First-principles data

monoclinic Ag3Pd5 in C2/m, C2/m order with 46% unlike pairs | rev-vdW-DF2 (remark: doubtful: it includes the strain energy of another functional's geometry) | energy relative to the ordered Imm2 structure: -9.686 meV atom⁻¹
hexagonal ZrCu2Ga in P63/mmc | DFT-LDA | DOS near E_F (about ±0.2 eV): 0.456 states/eV per atom
orthorhombic CeNi in Cmcm, +0.5% uniaxial strain along [010] | DFT (PBEsol) | mean atomic volume: 19.1 A^3/atom
KYCoCl6 in P312 | PET-OMat-S (machine-learned potential) | bulk elastic modulus: 16 GPa
monoclinic C7Si5 in Pm | MS-PBEl | formation energy from the elements: 0.50 eV per atom
monoclinic CoBr3 in C2/m | LDA+SOC | computed minimum direct band gap: 0.694 eV
monoclinic Nb2SnReSe8 in Cm, +2.25% uniaxial strain along [010] | DFT-LDA | DOS near E_F (about ±0.4 eV): 0.426 states/eV per atom
RhMgIn3 in Pm-3m | DFT-LDA | DOS near E_F (about ±0.2 eV): 0.472 states/eV per atom
rhombohedral Na4BaAs2 in R-3m, +1% biaxial strain in the (10-10) plane | HSE06 hybrid DFT | computed minimum direct band gap: 1.151 eV | m_h* (harmonic average over directions): 0.636 m_e | elastic strain energy: 1.070 meV atom⁻¹ | mean in-plane stress σ_∥ (positive = tensile): 0.560 GPa
CrCoPt6 in P4mm, -2% biaxial strain in the (001) plane | HSEsol | computed energy gap: 0.00 eV
rhombohedral Mo2W5 in R-3m | HSE06 hybrid DFT | formation energy from the elements: 0.00 eV per atom
ZrW2Se8 in P-3m1 | GFN1-xTB (tight binding) | conduction-band effective mass: 1.69 m_e
cubic Laves phase NbCr2, at 1.5 GPa | DFT (PBEsol) | mean atomic volume: 13.4 A^3/atom; vs expt.: NbCr2 (Fd-3m) at ambient pressure: volume = 14.13 Å³/atom (diffraction)
Nb5WCo4 in P4/mmm | DFT-LDA | DOS near E_F (about ±0.2 eV): 1.117 states/eV per atom
monoclinic WCo4Ir4 in Cm | HSE06 hybrid DFT | DOS near E_F (about ±0.2 eV): 0.370 states/eV per atom | degree of spin polarisation around E_F: -7.76 % | largest atomic spin magnetic moment: 2.115 μ_B
rhombohedral MgFeF6 in R-3 | optPBE-vdW | total magnetic moment per atom: 0.25 μB/atom
CaC2-II in C2/c, on the lattice of EuC2 | rMS-RPBEl | computed minimum direct band gap: 2.845 eV
trigonal In2AlNAs2 in P-3m1 | PBEsol+D3(BJ) | DOS near E_F (about ±0.2 eV): 0.350 states/eV per atom
MoRu4Ge3 in I4/mmm | GAM | mean atomic volume: 14.0 A^3/atom
La2Hg6SiGe in Amm2, on the lattice of La2Zn6SiGe | r2SCAN meta-GGA | computed energy gap: 0.00 eV
hexagonal Gd3Pt2AuIn3 in P-62m | DFT (PBEsol) | formation energy from the elements: -0.93 eV per atom
cubic Sc2Ni2O7 in Fd-3m | PET-OMAD-S (machine-learned potential) | shear modulus (VRH average): 122.1 GPa | VRH Young's modulus: 309.1 GPa | elastic stiffness constant C11: 382.8 GPa | elastic stiffness constant C12: 138.9 GPa | elastic stiffness constant C44: 122.1 GPa | Poisson's ratio from the Hill-averaged bulk and shear moduli: 0.266
HfV2N in Cmc21 | r2SCAN meta-GGA | mean atomic volume: 13.3 A^3/atom
tetragonal PbAl2S4 in I422 | HSE12s | computed energy gap: 3.05 eV